## Bi2O2S (Pnnm)
r2SCAN+rVV10 results
hole effective mass in the heaviest direction: 21.49 m0
VB1–VB2 splitting at the VBM: 0.04 eV
minimum CB to CB+1 separation ΔE_min around the CBM: 0.62 eV
minimum splitting between the top two valence bands near the VBM: 0.00 eV

## orthorhombic NiK₂Se₂ (Immm, no. 71)
r2SCAN+rVV10 results
formation energy ΔEcp relative to the most competing phases: -10 meV atom⁻¹

## SnF2 (Cmcm)
rev-vdW-DF2 results
crystal density: 4.75 g/cm³
experimental value: SnF2 (C2/c): density 4.85 g/cm³ (293 K)

## monoclinic TaNa₅O₅ (C2/c, no. 15), temperature: 300
Boltzmann equation in r2SCAN results
average lattice thermal conductivity at room temperature (r2SCAN): 3.06 W/(m·K)
300 K lattice thermal conductivity (LTC) in the lowest-κ direction from r2SCAN Boltzmann transport calculations: 2.56 W/(m·K)
ratio of largest to smallest principal lattice thermal conductivity at room temperature from the phonon Boltzmann equation at the r²SCAN level: 1.46
mean relative phonon linewidth at room temperature (BTE, r2SCAN): 3.3 %
wave-like tunneling fraction of the lattice thermal conductivity at room temperature from the Boltzmann transport equation with r2SCAN: 15 %

## tetragonal AcOI (P4/nmm, no. 129)
r2SCAN results
electronic contribution to the dielectric constant: 4.32

## orthorhombic OsTeS (Pmn2₁, no. 31)
r2SCAN results
static dielectric constant κ: 21.0

## monoclinic CrLa₂O₆ (C2/c, no. 15)
r2SCAN results
computed E_gap: 2.26 eV
experimental value: band gap 2.39 eV (powder, diffuse reflectance absorption edge)

## LiPd (R-3m)
r2SCAN results
electrical resistivity of a square nanowire 8 nm wide at room temperature (r2SCAN): 7.8 micro-ohm cm

## cubic AlNa₃F₆ (Fm3̄m, no. 225)
r2SCAN+rVV10 results
lowest zone-center optical phonon frequency: -135 cm⁻¹
ω_max(Γ) with LO–TO splitting: 724 cm⁻¹

## cubic TlNa₂Sb (Fm3̄m, no. 225)
HSE06 results
net spin moment: 0.00 Bohr magnetons per atom

## cubic Ga₂Ag (Fm3̄m, no. 225)
r2SCAN results
atomic volume: 19.3 Å³/atom

## rhombohedral Al₄Sb₂O₉ (R3̄, no. 148)
HSE06 results
computed E_gap: 4.28 eV